First-principles data

FeCu3Al6 [P3m1]
functional: r2SCAN
largest atomic moment: 1.16 μB
magnetisation: 0.00 T
size of the spin polarisation at Fermi level: 0.00 %
lead of parallel spins over the best other order: -23 meV per magnetic atom

N2Tm3 [R-3m, no. 166]
functional: r²SCAN+D4
remark: 4f moments left out; the magnetic order is undecided
largest atomic moment: 0.08 μB
magnetisation: 0.02 T
size of the spin polarisation at Fermi level: 5 %
lead of parallel spins over the best other order: 2 meV per magnetic atom

IrNaO4Y [Amm2, no. 38]
functional: r2SCAN
remark: the magnetic order is undecided
largest atomic moment: 0.53 μB
magnetisation: 0.03 T
size of the spin polarisation at Fermi level: 13 %
lead of parallel spins over the best other order: -1 meV per magnetic atom

PbSb2O6-type MnO6Sb2
functional: r²SCAN+U
largest atomic moment: 4.37 μB
magnetisation: 0.00 T
lead of parallel spins over the best other order: -4 meV per magnetic atom
expt.: saturation moment per atom 0.5444 μB (powder, in a saturating field, 2.4 K, pulsed-field magnetisation up to 25 T); MnO6Sb2 (P321): ordered moment 4.6 μB (for Mn, at 2.6 K, by neutron diffraction, on a powder)

CeCoSi [P4/nmm, no. 129]
functional: r2SCAN
largest atomic moment: 0.88 μB
magnetisation: 0.08 T
size of the spin polarisation at Fermi level: 37 %
lead of parallel spins over the best other order: -19 meV per magnetic atom

La2Mn2NSi2 [C2/m, no. 12]
functional: r2SCAN
largest atomic moment: 3.02 μB
magnetisation: 0.00 T
size of the spin polarisation at Fermi level: 0.00 %
lead of parallel spins over the best other order: -138 meV per magnetic atom

Ca8F48Pt7V [R-3, no. 148]
functional: r²SCAN0
remark: the magnetic order is undecided
largest atomic moment: 0.79 μB
magnetisation: 0.01 T

brezinaite (Cr3S4)
functional: r2SCAN
largest atomic moment: 3.19 μB
magnetisation: 0.00 T
size of the spin polarisation at Fermi level: 0.00 %
lead of parallel spins over the best other order: -11 meV per magnetic atom
expt.: ordered moment 2.3 μB (monoclinic, for Cr, neutron diffraction)